- MgCdZn4Se2Te4 (C222): HSE06 highest phonon frequency at q = 0 for the cell used in the calculation 285.9 cm^-1, mixing energy relative to CdZn$_{2}$SeTe$_{2}$ and MgZn$_{2}$SeTe$_{2}$ in the I$\bar{4}$m2 structure -0.493 meV atom⁻¹
- In$_{2}$O$_{3}$ (No. 62): r2SCAN volume per atom 11.9 A^3/atom [experimental value: In2O3 (R-3c): volume = 12.61 Å³/atom (diffraction)]
- AuCl$_{2}$Li (No. 122): PBE0 computed band-gap energy 3.25 eV
- Pb$_{5}$SnTe$_{6}$ (No. 12), (100) biaxial strain, ε$_{∥}$ = +2.25%, ε$_{⊥}$ = 0: GFN1-xTB (tight binding) softest optical mode frequency at q = 0 (negative if unstable) -29.26 cm^-1
- ordered InSbTe$_{0.5}$Se$_{2.5}$ (No. 6): BEEF-vdW enthalpy of formation -0.33 eV atom⁻¹
- Au$_{2}$Nb (No. 63): MACE-MPA-0 (machine-learned potential) softest optical mode frequency at q = 0 (negative if unstable) 53.54 cm^-1
- B20-type GeMn, P = 15 GPa: r2SCAN volume per atom 12.3 A^3/atom
- Au$_{3}$Ni (No. 123): PBEsol softest optical mode frequency at q = 0 (negative if unstable) 75.75 cm^-1